Relaxed structures from a DFT study of Li on Pb's site in Pb2ZrTiO6 (R3m)

They can include metastable forms and reference structures, such as a clean host or a free molecule. Learned potentials proposed many of the starting structures, and made any amorphous part.

A periodic cell (LiO36Pb11Ti6Zr6, charge -1), relaxed in r2SCAN with forces of up to 0.10 eV/Å left:
60
Lattice="5.7339 -6.621 -4.7477 -2.867 8.2762 -4.7477 5.7339 6.621 4.7477" pbc="T T T"
Li 2.876 1.654 -8.843
O 4.203 2.429 -7.59
Ti 2.865 1.653 -6.217
O 5.716 -1.649 -5.341
O 4.301 0.83 -5.301
O 2.862 3.316 -5.311
O 7.142 5.743 -5.334
O 1.434 5.79 -5.327
O 4.31 5.773 -5.325
Pb 5.76 3.345 -4.792
Zr 5.739 -0.007 -3.88
Zr 2.865 4.973 -3.883
Zr 8.596 5.038 -3.888
O 4.211 -0.882 -2.886
O 7.233 -0.919 -2.885
O 5.739 1.745 -2.869
O 1.334 4.106 -2.881
O 4.375 4.075 -2.876
O 7.093 4.084 -2.881
O 2.886 6.725 -2.881
O 1.508 9.044 -2.883
O 4.227 9.061 -2.879
O 8.616 6.727 -2.844
O 7.251 9.017 -2.849
Pb 8.599 1.734 -2.45
Pb 5.786 -3.314 -2.443
Pb 2.901 1.662 -2.438
Pb -0.03 6.617 -2.442
Pb 5.739 6.669 -2.425
Ti 2.864 -1.656 -1.514
Ti 8.622 -1.638 -1.512
Ti 0.008 3.287 -1.513
Ti 5.735 3.316 -1.506
Ti 2.862 8.279 -1.51
O 2.898 0.002 -0.604
O 8.538 0.005 -0.6
O 1.455 2.525 -0.586
O 4.306 2.483 -0.572
O 7.163 2.498 -0.571
O 10.01 2.519 -0.582
O 5.723 4.978 -0.58
O 1.433 7.441 -0.578
O 4.302 7.454 -0.57
O 2.859 9.924 -0.579
O 4.332 12.35 -0.585
O 7.167 7.439 -0.541
Pb 5.753 0.028 -0.037
Pb 2.86 4.92 -0.039
Pb 8.605 4.935 -0.041
Pb 5.7 9.964 -0.042
Zr 2.815 1.605 0.866
Zr 8.667 1.619 0.863
Zr 5.728 6.618 0.896
O 2.835 3.383 1.852
O 8.611 3.393 1.853
O 4.205 5.713 1.87
O 7.235 5.704 1.873
O 5.719 8.383 1.874
O 4.362 10.707 1.856
Pb 5.759 3.299 2.295

A periodic cell (LiO36Pb11Ti6Zr6, charge +1), relaxed in r2SCAN with forces of up to 0.21 eV/Å left:
60
Lattice="5.7339 -6.621 -4.7477 -2.867 8.2762 -4.7477 5.7339 6.621 4.7477" pbc="T T T"
O 3.064 0.276 -7.637
Ti 2.738 1.568 -6.171
O 4.433 0.949 -5.408
O 3.125 3.324 -5.427
O 5.759 -1.659 -5.307
O 1.446 5.758 -5.275
O 7.205 5.827 -5.28
O 4.323 5.887 -5.229
Pb 5.704 3.29 -4.813
Pb 3.034 8.081 -4.837
Li 8.321 8.238 -4.314
Zr 5.724 -0.007 -3.898
Zr 2.799 4.837 -3.901
Zr 8.561 5.113 -3.856
O 4.145 -0.825 -2.897
O 5.698 1.769 -2.864
O 4.456 4.167 -2.891
O 2.954 6.636 -2.867
O 7.205 -0.871 -2.824
O 7.153 4.133 -2.794
O 4.215 9.049 -2.849
O 7.31 9.069 -2.755
O 1.44 3.932 -2.744
O 1.429 8.968 -2.704
Pb 5.846 -3.31 -2.529
Pb 2.967 1.499 -2.471
Pb 5.448 6.46 -2.517
Pb 8.57 1.577 -2.435
Pb 0.017 6.571 -2.441
Ti -0.153 3.326 -1.592
Ti 8.644 -1.682 -1.49
Ti 5.815 3.328 -1.498
Ti 2.862 8.31 -1.467
Ti 2.91 -1.656 -1.447
O 8.602 0.015 -0.552
O 4.29 2.547 -0.568
O 4.343 7.423 -0.575
O 3.034 -0.021 -0.547
O 1.385 2.355 -0.505
O 7.167 2.504 -0.519
O 9.992 2.56 -0.524
O 5.744 4.971 -0.533
O 1.55 7.366 -0.481
O 2.988 9.898 -0.456
O 4.368 12.326 -0.531
O 7.284 7.456 -0.324
Pb 2.809 5.037 -0.075
Pb 5.508 9.897 -0.128
Pb 8.556 4.851 -0.022
O 1.001 1.447 0.621
Zr 3.114 1.685 0.802
Zr 8.671 1.59 0.913
Zr 5.695 6.61 0.924
O 8.542 3.393 1.884
O 4.149 5.7 1.86
O 5.526 8.393 1.878
O 4.429 10.841 1.906
O 2.739 3.324 1.959
O 7.161 5.687 1.976
Pb 5.936 3.437 2.302

A periodic cell (LiO36Pb11Ti6Zr6, charge +3), relaxed in r2SCAN with forces of up to 0.13 eV/Å left:
60
Lattice="5.7339 -6.621 -4.7477 -2.867 8.2762 -4.7477 5.7339 6.621 4.7477" pbc="T T T"
Li 2.875 1.6 -9.08
O 3.251 0.213 -7.626
Ti 2.728 1.538 -6.222
O 2.858 3.41 -5.591
O 5.462 -1.629 -5.362
O 4.421 1.087 -5.347
O 4.357 5.679 -5.322
O 1.559 5.976 -5.303
O 7.252 5.993 -5.217
Pb 5.708 3.309 -4.818
Zr 5.651 0.011 -3.922
Zr 8.589 5.062 -3.894
O 6.589 -4.63 -3.784
Zr 2.823 4.916 -3.829
O 3.513 -3.277 -2.908
O 6.868 -1.387 -2.911
O 4.352 3.944 -2.946
O 7.296 8.787 -2.906
O 4.057 -0.599 -2.802
O 5.87 1.712 -2.805
O 7.101 4.229 -2.76
O 3.083 6.671 -2.823
O 4.265 9.212 -2.804
O 1.42 4.059 -2.688
O 1.441 8.912 -2.741
Pb 8.666 1.578 -2.557
Pb 3.016 1.665 -2.538
Pb -0.045 6.529 -2.488
Pb 5.559 6.512 -2.458
Pb 5.638 -3.104 -2.273
Ti -0.154 3.316 -1.632
Ti 8.703 -1.739 -1.496
Ti 5.858 3.313 -1.493
Ti 2.774 -1.521 -1.427
Ti 2.85 8.25 -1.441
O 9.998 2.392 -0.676
O 8.363 -0.006 -0.627
O 4.296 2.373 -0.585
O 5.53 4.963 -0.555
O 4.447 12.201 -0.583
O 4.406 7.567 -0.524
O 2.834 9.912 -0.492
O 2.572 -0.021 -0.395
O 7.168 2.652 -0.378
O 1.595 7.277 -0.422
O 7.276 7.339 -0.422
O 1.345 2.645 -0.261
Pb 5.534 9.825 -0.207
Pb 5.922 -0.071 -0.074
Pb 8.651 4.812 -0.064
Pb 2.821 4.962 -0.101
Zr 8.763 1.506 0.825
Zr 3.075 1.689 0.846
Zr 5.721 6.554 0.952
O 3.97 5.915 1.841
O 4.386 10.671 1.824
O 7.153 5.466 1.926
O 5.776 8.332 1.909
O 3.166 3.357 1.98
Pb 5.861 3.174 2.241

A periodic cell (LiO36Pb11Ti6Zr6, charge +2, atomic moments summing to 0.9 μB), relaxed in r2SCAN with forces of up to 0.26 eV/Å left:
60
Lattice="5.7339 -6.621 -4.7477 -2.867 8.2762 -4.7477 5.7339 6.621 4.7477" pbc="T T T"
O 3.074 0.278 -7.66
Ti 2.74 1.569 -6.172
O 4.443 0.951 -5.425
O 3.091 3.311 -5.388
O 5.732 -1.688 -5.276
O 1.459 5.766 -5.289
O 7.192 5.823 -5.283
O 4.293 5.88 -5.248
Pb 5.671 3.3 -4.823
Pb 3.079 8.094 -4.819
Li 8.166 8.13 -4.318
Zr 5.764 -0.005 -3.896
Zr 8.55 5.105 -3.88
Zr 2.807 4.861 -3.845
O 4.144 -0.77 -2.862
O 5.648 1.768 -2.859
O 4.446 4.162 -2.863
O 7.191 -0.886 -2.795
O 7.16 4.121 -2.786
O 2.953 6.659 -2.84
O 7.291 9.036 -2.754
O 4.235 9.065 -2.827
O 1.429 3.959 -2.71
O 1.444 8.978 -2.683
Pb 3.078 1.488 -2.523
Pb 5.473 6.482 -2.476
Pb -0.008 6.587 -2.458
Pb 5.823 -3.215 -2.394
Pb 8.584 1.608 -2.445
Ti -0.199 3.371 -1.656
Ti 8.649 -1.676 -1.501
Ti 5.837 3.342 -1.504
Ti 2.875 8.3 -1.457
Ti 2.875 -1.636 -1.433
O 9.948 2.577 -0.568
O 4.355 7.419 -0.555
O 2.95 -0.02 -0.482
O 8.631 -0.009 -0.535
O 1.305 2.313 -0.471
O 4.297 2.542 -0.537
O 7.15 2.468 -0.524
O 5.748 4.965 -0.512
O 1.57 7.354 -0.456
O 2.995 9.896 -0.452
O 4.383 12.302 -0.536
O 7.28 7.439 -0.337
Pb 5.53 9.89 -0.161
Pb 2.866 5.076 -0.1
Pb 8.61 4.85 -0.018
O 0.902 1.463 0.505
Zr 3.145 1.681 0.824
Zr 8.687 1.605 0.905
Zr 5.727 6.602 0.956
O 8.565 3.406 1.881
O 4.142 5.681 1.851
O 5.554 8.393 1.895
O 4.409 10.854 1.89
O 2.702 3.285 1.969
O 7.179 5.697 2.016
Pb 5.969 3.382 2.275

A periodic cell (LiO36Pb11Ti6Zr6, charge -1), relaxed in r2SCAN with forces of up to 0.14 eV/Å left:
60
Lattice="5.7339 -6.621 -4.7477 -2.867 8.2762 -4.7477 5.7339 6.621 4.7477" pbc="T T T"
O 4.277 2.414 -7.623
Ti 2.842 1.624 -6.245
O 5.604 -1.648 -5.303
O 4.312 0.845 -5.338
O 2.924 3.326 -5.329
O 1.452 5.803 -5.312
O 4.327 5.801 -5.293
O 7.184 5.803 -5.335
Pb 2.95 -1.651 -4.791
Pb 5.623 3.28 -4.794
Pb 2.95 8.197 -4.748
Zr 5.772 -0.018 -3.901
Zr 2.807 4.887 -3.872
Zr 8.532 5.001 -3.894
O 7.257 -0.912 -2.872
O 4.175 -0.75 -2.855
O 5.603 1.736 -2.87
O 7.089 4.033 -2.869
O 4.416 4.173 -2.884
O 2.962 6.682 -2.888
O 8.644 6.737 -2.869
O 1.534 8.997 -2.882
O 7.319 9.12 -2.883
O 1.272 4.134 -2.83
O 4.258 9.025 -2.847
Pb 5.705 -3.387 -2.46
Pb 8.707 1.822 -2.471
Pb 5.529 6.541 -2.459
Pb -0.071 6.685 -2.465
Li 3.796 1.113 -2.058
Ti 2.869 -1.634 -1.506
Ti 8.571 -1.634 -1.514
Ti 0.071 3.295 -1.495
Ti 5.72 3.282 -1.506
Ti 2.84 8.315 -1.505
O 2.869 -0.011 -0.571
O 4.302 2.458 -0.584
O 9.993 2.488 -0.589
O 5.65 4.956 -0.563
O 1.427 7.438 -0.573
O 4.285 7.434 -0.552
O 8.596 -0.015 -0.547
O 7.146 2.496 -0.542
O 7.193 7.443 -0.543
O 2.891 9.908 -0.547
O 4.346 12.368 -0.547
O 1.318 2.517 -0.412
Pb 0.042 0.082 -0.045
Pb 2.973 4.971 -0.042
Pb 5.604 9.99 -0.045
Zr 2.902 1.657 0.806
Zr 8.604 1.658 0.86
Zr 5.801 6.668 0.872
O 4.294 10.667 1.847
O 2.95 3.392 1.867
O 8.728 3.419 1.858
O 7.185 5.619 1.894
O 4.264 5.712 1.858
O 5.642 8.383 1.904
Pb 5.667 3.487 2.251

A periodic cell (LiO36Pb11Ti6Zr6, charge +1), relaxed in r2SCAN with forces of up to 0.27 eV/Å left:
60
Lattice="5.7339 -6.621 -4.7477 -2.867 8.2762 -4.7477 5.7339 6.621 4.7477" pbc="T T T"
O 4.28 2.343 -7.585
Ti 2.93 1.714 -6.238
O 2.842 3.374 -5.383
O 5.732 -1.632 -5.264
O 4.266 0.781 -5.31
O 1.453 5.882 -5.295
O 7.258 5.859 -5.339
O 4.495 5.807 -5.119
Pb 6.011 3.217 -4.992
Pb 3.062 -1.618 -4.822
Zr 2.884 5.112 -4.138
Zr 8.687 4.927 -3.879
Zr 5.765 0.055 -3.825
O 4.261 -0.914 -2.883
O 5.57 1.907 -2.887
O 1.443 4.064 -2.852
O -1.208 4.166 -2.879
O 6.927 4.227 -2.925
O 8.498 6.701 -2.874
O 1.495 9.054 -2.895
O 7.308 9.113 -2.892
O 2.862 6.682 -2.796
O 4.202 9.096 -2.813
Pb 5.471 -3.359 -2.66
O 7.269 -0.732 -2.741
Pb 8.831 1.385 -2.592
O 2.872 3.68 -2.595
Pb 6.003 6.558 -2.567
Pb 0.005 6.677 -2.422
Li 3.1 1.816 -1.988
Ti 2.936 8.206 -1.557
Ti 8.633 -1.686 -1.53
Ti 2.825 -1.548 -1.537
Ti 5.865 3.219 -1.463
Ti 0 3.273 -1.453
O 5.558 4.998 -0.694
O 8.786 0.029 -0.567
O 2.947 0.061 -0.613
O 7.131 7.511 -0.594
O 2.762 9.968 -0.558
O 4.32 12.459 -0.55
O 1.431 2.531 -0.51
O 4.36 2.521 -0.521
O 7.18 2.491 -0.511
O 10.071 2.561 -0.484
O 1.372 7.573 -0.533
O 4.253 7.557 -0.445
Pb 2.976 4.874 -0.172
Pb 5.56 0.114 -0.094
Pb 5.77 9.774 -0.115
Zr 2.814 1.683 0.847
Zr 5.836 6.59 0.815
Zr 8.584 1.602 0.852
O 7.267 5.646 1.848
O 2.933 3.439 1.908
O 8.756 3.368 1.889
O 4.243 5.828 1.859
O 5.664 8.348 1.89
Pb 5.753 3.3 2.3
Pb 5.687 6.542 4.642

A periodic cell (LiO36Pb11Ti6Zr6, charge +3), relaxed in r2SCAN with forces of up to 0.16 eV/Å left:
60
Lattice="5.7339 -6.621 -4.7477 -2.867 8.2762 -4.7477 5.7339 6.621 4.7477" pbc="T T T"
O 4.134 2.514 -7.663
O 3.037 0.059 -7.508
Ti 2.926 1.571 -6.198
O 2.656 3.32 -5.396
O 4.342 5.756 -5.257
O 5.715 -1.81 -5.195
O 4.344 0.938 -5.193
O -1.438 6.256 -5.215
O 7.313 6.259 -5.182
O 1.348 5.953 -5.129
Pb 0.173 3.238 -4.847
Pb 5.771 3.159 -4.76
Pb 8.589 8.125 -4.6
Zr 2.884 4.901 -3.881
Zr 8.637 4.944 -3.905
Zr 5.629 -0.093 -3.847
O 7.198 8.772 -3.005
O 7.265 -0.949 -2.882
O 7.067 4.219 -2.914
O 1.446 8.82 -2.872
O 4.224 9.01 -2.859
O 6.007 1.696 -2.847
O 4.267 3.793 -2.836
O 1.311 4.139 -2.818
O 2.949 6.596 -2.789
O 3.079 -3.374 -2.715
Pb 5.836 -3.485 -2.557
O 4.192 -0.723 -2.594
Pb 8.441 1.588 -2.588
Pb 0.2 6.526 -2.518
Pb 5.696 6.628 -2.531
Li 3.036 2.326 -2.112
Ti 2.955 -1.845 -1.714
Ti -0.106 3.285 -1.594
Ti 8.519 -1.603 -1.537
Ti 5.67 3.25 -1.51
Ti 2.907 8.328 -1.522
O 1.78 0.949 -0.831
O 8.351 0.045 -0.628
O 1.599 2.389 -0.627
O 7.337 2.661 -0.567
O 5.728 4.907 -0.598
O 7.188 7.371 -0.598
O 2.806 9.976 -0.571
O 10.367 2.068 -0.477
O 4.407 2.301 -0.506
O 1.516 7.335 -0.524
O 4.301 7.431 -0.531
Pb 8.304 4.955 -0.373
Pb 2.89 5.289 -0.195
Pb 5.754 -0.167 -0.131
Zr 8.557 1.588 0.789
Zr 5.791 6.685 0.896
Zr 2.998 1.724 0.977
O 7.235 5.499 1.745
O 5.849 8.431 1.805
O 4.269 5.731 1.879
O 4.282 10.63 2.021
O 2.986 3.325 2.092
Pb 5.664 3.651 2.214

A periodic cell (LiO36Pb11Ti6Zr6, charge +2, atomic moments summing to 0.9 μB), relaxed in r2SCAN with forces of up to 0.29 eV/Å left:
60
Lattice="5.7339 -6.621 -4.7477 -2.867 8.2762 -4.7477 5.7339 6.621 4.7477" pbc="T T T"
O 1.6 2.54 -7.583
O 4.306 2.36 -7.548
Ti 2.927 1.729 -6.222
O 7.26 5.858 -5.358
O 5.865 -1.647 -5.306
O 4.258 0.728 -5.328
O 2.934 3.344 -5.275
O 1.459 5.88 -5.303
O 4.492 5.829 -5.161
Pb 5.98 3.229 -4.991
Pb 3.008 -1.597 -4.807
Zr 2.898 5.151 -4.191
Zr 8.663 4.935 -3.859
Zr 5.757 0.072 -3.845
O 4.282 -0.956 -2.916
O 5.501 1.903 -2.891
O -1.22 4.187 -2.872
O 6.917 4.197 -2.927
O 8.498 6.721 -2.873
O 1.556 9.083 -2.9
O 7.271 -0.71 -2.756
O 1.535 3.976 -2.818
O 4.265 9.062 -2.764
Pb 5.496 -3.319 -2.725
O 2.869 6.622 -2.747
Pb 8.795 1.415 -2.571
O 2.822 3.659 -2.529
Pb 5.967 6.581 -2.528
Pb -0.043 6.674 -2.438
Li 3.24 1.692 -1.969
Ti 2.909 8.187 -1.577
Ti 2.805 -1.567 -1.547
Ti 8.668 -1.647 -1.524
Ti 5.868 3.232 -1.454
Ti -0.029 3.232 -1.44
O 5.584 4.998 -0.679
O 8.789 0.036 -0.56
O 3.005 0.056 -0.617
O 7.128 7.508 -0.595
O 2.834 9.983 -0.563
O 1.39 2.445 -0.51
O 4.374 2.508 -0.52
O 7.183 2.464 -0.517
O 10.058 2.574 -0.45
O 1.371 7.62 -0.519
O 4.325 12.482 -0.529
O 4.259 7.582 -0.443
Pb 5.581 9.77 -0.239
Pb 5.551 0.145 -0.133
Pb 2.993 4.936 -0.066
Zr 2.822 1.688 0.837
Zr 5.833 6.646 0.843
Zr 8.599 1.61 0.886
O 4.215 5.84 1.839
O 8.701 3.38 1.928
O 2.91 3.464 1.866
O 7.266 5.693 1.863
O 5.651 8.395 1.896
Pb 5.724 3.253 2.293
Pb 5.715 6.539 4.678

A periodic cell (LiO36Pb11Ti6Zr6, charge +3), relaxed in r2SCAN with forces of up to 0.18 eV/Å left:
60
Lattice="5.7339 -6.621 -4.7477 -2.867 8.2762 -4.7477 5.7339 6.621 4.7477" pbc="T T T"
Li 2.842 2.097 -9.079
O 3.229 0.155 -7.638
O 3.878 3.087 -7.557
Pb 2.836 4.991 -7.024
Ti 2.762 1.534 -6.311
O 5.457 -1.675 -5.389
O 2.16 3.328 -5.359
O 4.364 5.421 -5.396
O 1.678 6.073 -5.386
O 4.356 1.102 -5.308
O 7.241 5.987 -5.298
Pb 5.754 3.317 -4.864
Zr 5.666 0.011 -3.912
Zr 8.561 5.028 -3.925
Zr 2.878 5.056 -3.834
O 3.622 -3.313 -2.996
O 0.304 1.784 -2.983
O 1.183 4.304 -2.957
O 6.824 -1.429 -2.914
O 4.024 -0.614 -2.851
O 4.253 3.907 -2.892
O 7.11 8.681 -2.939
O 4.151 9.299 -2.897
O 5.92 1.686 -2.784
O 7.049 4.283 -2.829
O 3.076 6.736 -2.769
O 1.371 8.948 -2.776
Pb 8.621 1.675 -2.606
Pb 2.927 1.765 -2.545
Pb -0.027 6.566 -2.514
Pb 5.688 6.64 -2.488
Ti 8.702 -1.688 -1.549
Ti 2.901 -1.538 -1.489
Ti 0 3.233 -1.486
Ti 5.764 3.316 -1.489
Ti 2.805 8.351 -1.498
O 10.214 2.147 -0.656
O 8.263 -0.07 -0.635
O 1.546 2.677 -0.595
O 7.312 7.173 -0.556
O 2.623 9.98 -0.566
O 4.728 11.862 -0.59
O 4.385 2.346 -0.529
O 7.232 2.703 -0.479
O 5.48 5.001 -0.542
O 4.579 7.982 -0.524
O 2.61 -0.112 -0.405
O 1.636 7.322 -0.41
Pb 5.762 0.104 -0.162
Pb 2.825 4.911 -0.131
Pb 8.661 4.862 -0.128
Pb 5.713 9.908 0.077
Zr 8.69 1.519 0.774
Zr 2.837 1.687 0.869
Zr 5.782 6.526 0.922
O 3.159 3.438 1.834
O 4.007 5.985 1.831
O 4.282 10.458 1.768
O 7.14 5.422 1.952
Pb 5.775 3.173 2.168

A periodic cell (LiO36Pb11Ti6Zr6, charge +1), relaxed in HSE06 with forces of up to 0.17 eV/Å left:
60
Lattice="5.7339 -6.621 -4.7477 -2.867 8.2762 -4.7477 5.7339 6.621 4.7477" pbc="T T T"
O 3.039 0.266 -7.635
Ti 2.722 1.564 -6.159
O 4.405 0.936 -5.412
O 3.087 3.314 -5.423
O 5.742 -1.662 -5.324
O 1.442 5.761 -5.286
O 7.201 5.831 -5.281
O 4.332 5.882 -5.268
Pb 5.695 3.296 -4.771
Pb 3.035 8.079 -4.787
Li 8.343 8.247 -4.26
Zr 5.727 -0.002 -3.894
Zr 2.794 4.837 -3.885
Zr 8.556 5.117 -3.85
O 7.215 -0.862 -2.854
O 4.161 -0.831 -2.904
O 5.696 1.764 -2.881
O 4.446 4.158 -2.907
O 2.95 6.632 -2.882
O 4.232 9.04 -2.862
O 1.422 3.947 -2.768
O 7.146 4.137 -2.819
O 7.305 9.062 -2.769
O 1.451 8.972 -2.736
Pb 5.869 -3.311 -2.494
Pb 2.97 1.491 -2.457
Pb 5.42 6.456 -2.487
Pb 8.573 1.584 -2.415
Pb 0.004 6.573 -2.406
Ti -0.167 3.336 -1.587
Ti 8.655 -1.678 -1.47
Ti 5.823 3.334 -1.492
Ti 2.856 8.314 -1.456
Ti 2.917 -1.655 -1.43
O 3.043 -0.028 -0.573
O 8.613 0.013 -0.563
O 4.304 2.534 -0.584
O 4.324 7.42 -0.574
O 1.379 2.348 -0.49
O 7.158 2.505 -0.55
O 9.995 2.564 -0.545
O 5.736 4.962 -0.547
O 1.533 7.385 -0.507
O 2.981 9.893 -0.483
O 4.368 12.345 -0.54
O 7.261 7.459 -0.357
Pb 5.508 9.892 -0.081
Pb 8.571 4.855 0.019
Pb 2.821 5.046 -0.031
O 1.032 1.451 0.604
Zr 3.125 1.7 0.803
Zr 8.673 1.581 0.919
Zr 5.695 6.609 0.935
O 2.771 3.335 1.94
O 8.554 3.384 1.871
O 4.16 5.701 1.859
O 7.174 5.692 1.948
O 5.546 8.385 1.874
O 4.414 10.826 1.897
Pb 5.951 3.439 2.326

A periodic cell (LiO36Pb11Ti6Zr6, charge -1), relaxed in HSE06 with forces of up to 0.13 eV/Å left:
60
Lattice="5.7339 -6.621 -4.7477 -2.867 8.2762 -4.7477 5.7339 6.621 4.7477" pbc="T T T"
Li 2.875 1.654 -8.797
O 4.203 2.427 -7.606
Ti 2.866 1.656 -6.207
O 5.716 -1.656 -5.355
O 4.292 0.835 -5.311
O 2.861 3.306 -5.32
O 1.426 5.796 -5.337
O 4.312 5.776 -5.342
O 7.145 5.766 -5.345
Pb 5.757 3.35 -4.761
Zr 5.739 -0.007 -3.875
Zr 2.865 4.973 -3.877
Zr 8.595 5.049 -3.884
O 4.208 -0.882 -2.903
O 7.233 -0.916 -2.901
O 5.736 1.741 -2.884
O 1.334 4.104 -2.898
O 4.373 4.075 -2.894
O 7.093 4.083 -2.906
O 2.883 6.721 -2.896
O 8.613 6.722 -2.855
O 1.507 9.045 -2.901
O 7.247 9.017 -2.861
O 4.229 9.059 -2.902
Pb 5.787 -3.312 -2.417
Pb 2.898 1.663 -2.402
Pb 8.605 1.736 -2.415
Pb -0.03 6.623 -2.408
Pb 5.749 6.671 -2.394
Ti 2.863 -1.654 -1.495
Ti 8.624 -1.636 -1.494
Ti 0.009 3.287 -1.495
Ti 5.736 3.318 -1.492
Ti 2.863 8.277 -1.496
O 2.883 -0.008 -0.612
O 8.559 -0.008 -0.605
O 1.438 2.516 -0.597
O 4.311 2.484 -0.591
O 7.157 2.501 -0.59
O 10.021 2.51 -0.598
O 5.723 4.967 -0.591
O 1.44 7.446 -0.589
O 7.173 7.444 -0.552
O 4.297 7.46 -0.584
O 2.859 9.916 -0.6
O 4.327 12.368 -0.597
Pb 5.753 0.027 -0.005
Pb 2.862 4.913 -0.004
Pb 8.608 4.929 -0.008
Pb 5.702 9.966 -0.008
Zr 2.807 1.601 0.872
Zr 8.678 1.617 0.867
Zr 5.731 6.617 0.902
O 2.839 3.379 1.835
O 8.609 3.389 1.838
O 4.359 10.707 1.834
O 4.205 5.717 1.855
O 7.235 5.709 1.861
O 5.718 8.376 1.866
Pb 5.763 3.309 2.321

A periodic cell (LiO36Pb11Ti6Zr6, net moment 1 μB), relaxed in HSE06 with forces of up to 0.12 eV/Å left:
60
Lattice="5.7339 -6.621 -4.7477 -2.867 8.2762 -4.7477 5.7339 6.621 4.7477" pbc="T T T"
Li 2.966 1.728 -8.862
O 4.212 2.396 -7.564
Ti 2.944 1.614 -6.182
O 7.135 5.721 -5.36
O 5.75 -1.679 -5.326
O 4.26 0.767 -5.264
O 2.811 3.277 -5.327
O 1.417 5.791 -5.325
O 4.299 5.769 -5.335
Pb 2.957 -1.629 -4.763
Pb 5.827 3.37 -4.79
Pb 2.809 8.234 -4.749
Zr 5.79 0.018 -3.864
Zr 2.879 4.922 -3.904
Zr 8.596 5.102 -3.884
O 4.255 -0.91 -2.893
O 7.238 -0.941 -2.856
O 5.715 1.757 -2.889
O 1.311 4.102 -2.888
O 4.373 4.074 -2.878
O 7.077 4.125 -2.91
O 2.799 6.678 -2.894
O 8.47 6.814 -2.9
O 1.505 9.028 -2.898
O 4.217 9.024 -2.887
O 7.263 9.073 -2.885
Pb 8.761 1.859 -2.524
Pb 5.826 -3.186 -2.435
Pb 2.932 1.627 -2.408
Pb 0.188 6.557 -2.429
Pb 5.748 6.584 -2.381
Ti 2.849 -1.665 -1.499
Ti 8.639 -1.586 -1.487
Ti 0.035 3.271 -1.471
Ti 5.703 3.307 -1.518
Ti 2.897 8.307 -1.493
O 2.906 -0.023 -0.609
O 1.412 2.452 -0.577
O 4.294 2.481 -0.601
O 7.147 2.499 -0.586
O 10.001 2.527 -0.603
O 5.68 4.963 -0.598
O 1.426 7.441 -0.587
O 4.275 7.45 -0.565
O 7.151 7.425 -0.568
O 2.834 9.907 -0.574
O 4.306 12.38 -0.595
O 8.62 -0.038 -0.537
Pb 2.911 4.906 0.004
Pb 5.716 9.972 -0.028
Zr 8.501 1.693 0.768
Zr 2.802 1.584 0.887
Zr 5.762 6.621 0.886
O 2.854 3.358 1.83
O 4.305 10.699 1.844
O 8.627 3.356 1.862
O 4.226 5.698 1.864
O 7.262 5.707 1.853
O 5.662 8.376 1.86
Pb 5.679 3.355 2.309

A periodic cell (LiO36Pb11Ti6Zr6, charge +3), relaxed in HSE06 with forces of up to 0.11 eV/Å left:
60
Lattice="5.7339 -6.621 -4.7477 -2.867 8.2762 -4.7477 5.7339 6.621 4.7477" pbc="T T T"
Li 2.916 1.605 -9.023
O 3.23 0.194 -7.614
Ti 2.711 1.528 -6.213
O 2.863 3.411 -5.631
O 5.454 -1.628 -5.397
O 4.389 1.066 -5.347
O 4.367 5.688 -5.335
O 1.566 5.978 -5.327
O 7.24 5.948 -5.22
Pb 5.694 3.306 -4.774
Pb 3.074 8.228 -4.78
Zr 5.623 0.013 -3.917
Zr 8.581 5.056 -3.874
O 6.626 -4.609 -3.786
Zr 2.81 4.933 -3.836
O 3.575 -3.309 -2.95
O 4.335 3.964 -2.957
O 6.803 -1.417 -2.943
O 7.305 8.763 -2.925
O 4.026 -0.59 -2.833
O 5.837 1.71 -2.823
O 7.098 4.211 -2.787
O 3.068 6.672 -2.83
O 4.298 9.206 -2.835
O 1.395 4.059 -2.742
O 1.469 8.946 -2.75
Pb 8.657 1.575 -2.528
Pb 3.027 1.684 -2.52
Pb -0.059 6.533 -2.462
Pb 3.012 11.435 -2.477
Pb 5.531 6.508 -2.422
Pb 5.649 -3.119 -2.258
Ti -0.17 3.328 -1.636
Ti 8.725 -1.753 -1.471
Ti 5.867 3.32 -1.479
Ti 2.774 -1.495 -1.402
Ti 2.835 8.245 -1.416
O 10.001 2.403 -0.708
O 8.391 -0.02 -0.635
O 4.3 2.401 -0.584
O 5.559 4.955 -0.561
O 4.451 12.224 -0.584
O 4.378 7.545 -0.528
O 2.861 9.903 -0.507
O 2.612 -0.017 -0.402
O 7.164 2.637 -0.427
O 1.577 7.3 -0.431
O 7.258 7.364 -0.43
O 1.341 2.637 -0.256
Pb 5.54 9.827 -0.169
Pb 2.822 4.963 -0.064
Pb 8.646 4.809 -0.022
Zr 8.797 1.49 0.826
Zr 3.094 1.717 0.852
Zr 5.715 6.552 0.968
O 3.978 5.904 1.846
O 4.378 10.667 1.811
O 7.157 5.481 1.935
O 5.754 8.326 1.892
O 3.174 3.38 1.964
